First-principles data

white tin (Sn), (100) plane strained biaxially by +1.6%; DFT (LDA); density of states within about 0.2 eV of the Fermi level 0.448 states/eV per atom; mean Fermi velocity 12.96 10⁵ m/s; energy relative to the unstrained cell 3.047 meV/atom; mean in-plane stress, positive in tension 1.065 GPa
ordered Cd0.4Hg0.4Zn0.2Se in No. 44; DFT-PBEsol (remark: without LO-TO splitting); highest zone-center phonon frequency 203 cm⁻¹
NiAs-type NbS; DFT-r2SCAN; lattice constant a 3.297 Å; lattice constant c 6.632 Å; density 6.649 g/cm³; mean distance to the nearest neighbour 2.524 Å [measured: a = 3.32, c = 6.46 Å (NiAs type, 298 K)]
Ga2GeS in R-3m; DFT-r2SCAN; volume 18.3 Å³ per atom
Nb4ZnSnC2 in P-6m2; DFT-r2SCAN; resistivity from phonons at 300 K (in the basal plane) 41.08 μΩ cm; resistivity from phonons at 300 K (along c) 70.18 μΩ cm; electron-phonon coupling constant λ 0.645; electrons' mean free path at 300 K 3.388 nm
NbTaC in P21/m; DFT-PBEsol; computed band gap 0.00 eV
BiTa2K3O9 in No. 164, (0001) biaxial strain, ε∥ = +2.25%, ε⊥ = 0; DFT-PBEsol (remark: without LO-TO splitting); highest zone-center phonon frequency 806 cm⁻¹
TiSiO4 in No. 65; DFT-PBEsol; mean electron effective mass 0.82 electron masses
K2GeSeTe in No. 11; BLYP; hole mass (harmonic mean over directions) 0.507 m_e
InGaPSb in Pmm2, -1.5% uniaxial strain along [100]; DFT-HSE06; lowest optical phonon at the zone centre (negative if imaginary) 33.87 cm⁻¹
Ca2SrBaP2O in No. 107; MS2; mean electron effective mass 0.28 electron masses
AgKCsSb in No. 40; DFT-PBEsol; bulk modulus 17 GPa
SnMgCa in No. 186; PET-OMAD-S (machine-learned potential); volume 25.9 Å³ per atom [measured: SnMgCa (Pnma): volume 26.68 Å³/atom (diffraction)]
ZnAuLa2Si2 in No. 187; DFT-PBEsol; elastic constant C33 104.0 GPa; elastic constant C44 48.85 GPa; Drude plasma energy (mean over directions) 2.970 eV; Drude plasma energy (in the basal plane) 3.528 eV; resistivity times mean free path, ρλ (mean over directions) 16.28 10⁻¹⁶ Ω m²; resistivity times mean free path, ρλ (in the basal plane) 11.91 10⁻¹⁶ Ω m²
GaTlRb2Se6 in No. 8; DFT-HSE06; computed band gap 0.00 eV
BaSr2NiSi2O8 in P-3m1; DFT-r2SCAN; lowest optical phonon at the zone centre (negative if imaginary) 65.67 cm⁻¹
ordered Ba0.5Ca0.5N6 in No. 6; SCAN+rVV10; formation energy -0.27 eV per atom
BiAgCa in No. 186; DFT-r2SCAN; volume 26.6 Å³ per atom
Ti2NAs in No. 160; DFT-r2SCAN; formation energy -1.41 eV per atom
ordered Zn0.2Hg0.8S0.2Se0.8 in No. 44; DFT-PBEsol; bulk modulus 56 GPa
InScLuMg in No. 216; SG4; density of states within about 0.2 eV of the Fermi level 0.747 states/eV per atom; mean Fermi velocity 3.099 10⁵ m/s; shear modulus (Hill average) 31.90 GPa; Young's modulus (Hill average) 81.75 GPa; elastic constant C11 75.40 GPa; elastic constant C12 55.82 GPa
ordered Al0.25In0.75P in No. 215, -1% [111] uniaxial strain; DFT-r2SCAN; energy relative to the unstrained cell 0.932 meV/atom; uniaxial stress, positive in tension -1.222 GPa
GaIrNbLi in No. 216; BEEF-vdW; lowest optical phonon at the zone centre (negative if imaginary) 177.9 cm⁻¹
ordered CdBeS1.5Se0.5 in No. 38, external pressure of 2.5 GPa; DFT-PBEsol; volume 19.0 Å³ per atom
Sc2RuCo in P4/mmm; DFT-PBEsol; formation energy -0.44 eV per atom
Mg4GeSe3S2 in No. 8; MACE-MPA-0 (machine-learned potential); formation energy -1.07 eV per atom
Sr2MnSO6 in Fm-3m; DFT-r2SCAN (remark: not the ground state); net magnetic moment 0.50 μB per atom
Au2LaSrP2 in No. 164; DFT-HSE06; density of states within about 0.2 eV of the Fermi level 0.288 states/eV per atom; shear modulus (Hill average) 46.05 GPa; Young's modulus (Hill average) 116.4 GPa; elastic constant C11 174.5 GPa; elastic constant C12 63.49 GPa; elastic constant C13 43.16 GPa
Ni2Pt7 in No. 162, (11-20) biaxial strain, ε∥ = +2.4%, ε⊥ = 0; MEAM (force field); lowest optical phonon at the zone centre (negative if imaginary) 65.20 cm⁻¹
Hf2Nb2CN2 in Imm2; DFT (LDA); formation energy -1.31 eV per atom
ZrTa3C4 in No. 47; DFT-PBEsol; computed band gap 0.00 eV
Ba2ScZrO6 in Fm-3m; DFT (LDA); formation energy -3.41 eV per atom